LiYTe$_{2}$ [R$\bar{3}$m, No. 166], lattice fixed to that of LiSbTe$_{2}$ by PW91 → calculated smallest direct gap 1.987 eV
chalcopyrite AgGaS$_{2}$, (001) plane strained biaxially by +2% by PBE0@PBE → calculated smallest direct gap 2.653 eV; vs measured: unstrained AgGaS2 (chalcopyrite, I-42d): band gap = 2.75 eV
Zn4HgTe5 [Imm2] by GLLB-SC → calculated smallest direct gap 1.042 eV
GaSe, freestanding sheet, ε$_{biax}$ = +2.25% in plane by DFT-PBEsol → calculated smallest direct gap 1.714 eV
MgZn$_{5}$O$_{6}$ [P3m1, No. 156], (0001) plane strained biaxially by -2% by DFT-PBE → calculated smallest direct gap 1.200 eV
Zn$_{2}$GaAl$_{3}$O$_{8}$ [Cm, No. 8] by HSE06@PBE → calculated smallest direct gap 4.069 eV
WMoS$_{2}$Se$_{2}$, freestanding sheet by hybrid DFT (HSE06) → calculated smallest direct gap 2.063 eV
K$_{2}$PtBr$_{6}$ [Fm$\bar{3}$m, No. 225], external pressure of 2 GPa by HSE06@PBE → calculated smallest direct gap 1.675 eV
GaAlBN$_{3}$ [Cm, No. 8], external pressure of 16 GPa by HSE06@PBE → calculated smallest direct gap 3.918 eV
ordered Ta$_{1.5}$Nb$_{0.5}$O$_{5}$ [Pmm2, No. 25] by HSE06@PBE → calculated smallest direct gap 4.282 eV
ordered Ga$_{0.2}$Al$_{0.8}$As [Cm, No. 8], ε = -3% along [001], all other strain components zero by DFT (r2SCAN) → calculated smallest direct gap 2.088 eV
ZrTi$_{2}$O$_{6}$ [C222, No. 21] by DFT-PBE → calculated smallest direct gap 3.738 eV
WMoS$_{3}$Te [P3m1, No. 156] by r2SCAN+rVV10 → calculated smallest direct gap 0.881 eV
cubic BaZrO$_{3}$, (110) plane strained biaxially by -1.2% by GW (G₀W₀@PBE) → calculated smallest direct gap 4.774 eV; vs measured: unstrained BaZrO3 (cubic perovskite, Pm-3m): smallest direct gap = 4.89 eV (UV-visible transmittance)
CdMg$_{3}$S$_{2}$Se$_{2}$ [Cmm2, No. 35], (001) plane strained biaxially by +1.5% by DFT-PBE → calculated smallest direct gap 2.237 eV
HfSnO$_{4}$ [P2/c, No. 13] by DFT-PBE → calculated smallest direct gap 3.198 eV
RbTlMg$_{2}$F$_{6}$ [P4/mmm, No. 123], lattice fixed to that of RbKMg$_{2}$F$_{6}$ by PBE0@PBE → calculated smallest direct gap 6.578 eV
CaMgGe [F$\bar{4}$3m, No. 216], -3% equibiaxial strain in (111), other strain components zero by HSE06@PBE → calculated smallest direct gap 1.648 eV
InGaP2 [P3m1], -1.5% biaxial strain in the (10-10) plane by HSE06@PBE → calculated smallest direct gap 1.314 eV; vs measured: unstrained Ga0.5In0.5P (alloy, F-43m): band gap = 1.9 eV (298 K, direct, random alloy (disordered Ga/In))
GeSi$_{2}$O$_{6}$ [C2, No. 5], (001) plane strained biaxially by -0.8% by HSE06@PBE → calculated smallest direct gap 6.881 eV
WMoSe$_{2}$Te$_{2}$ [P3m1, No. 156], ε = +1.5% along [11$\bar{2}$0], all other strain components zero by rev-vdW-DF2 → calculated smallest direct gap 1.060 eV
YGaAl$_{2}$N$_{4}$ [P3m1, No. 156] by revPBE → calculated smallest direct gap 2.392 eV
cubic CsPbCl$_{3}$ [Pm$\bar{3}$m, No. 221], (001) plane strained biaxially by +1.6% by HSE06@PBE → calculated smallest direct gap 2.851 eV
KLaHf$_{2}$O$_{6}$ [I$\bar{4}$2m, No. 121], -1.5% axial strain in the [001] direction by DFT-PBEsol → calculated smallest direct gap 4.037 eV